First-principles data

DFT (PBEsol) gives HgZn3Te4 [I-42m] (remark: doubtful) a direction-averaged optical dielectric constant of 11.14 and a polarization-averaged long-wavelength refractive index of 3.338. HSE06+D3 gives C7H4Cl2O [P2_1, monoclinic] an electron effective mass m* of 3.52 mₑ. CHGNet 0.3.0 (machine-learned potential) predicts that scheelite-type O4VY (pressurized to 3 GPa) has a mean atomic volume of 12.0 A^3/atom. Experimentally, O4VY (I41/amd) at ambient pressure has a volume of 13.28 Å³/atom (diffraction). hybrid DFT (HSE06) predicts that Pd2SbSc [Immm, orthorhombic] has a mean density of states in a window of roughly ±0.4 eV centred on E_F of 0.164 states/eV per atom and a ΔE (vs. Fm-3m phase) of -5.68 meV atom⁻¹. TPSS gives Br3ClGe4O4Zn2 [P1, triclinic] a calculated band gap E_g of 2.36 eV. DFT (r2SCAN) predicts that Ni4Ti3 [R-3, rhombohedral] (pressurized to 12 GPa) has a ΔV/V_0 of -5.696 %. MACE-MPA-0 (machine-learned potential) predicts that rhombohedral perovskite AlBiO3 ((10-10) in-plane biaxial strain of -1%) has a mean atomic volume of 11.5 A^3/atom. r2SCAN+D3(BJ) gives Hf2Se8TiZr [P2, monoclinic] ((100) in-plane biaxial strain of -0.8%) a strain energy E_s of 1.625 meV atom⁻¹ and an average in-plane normal stress (+ tensile, − compressive) of -1.227 GPa.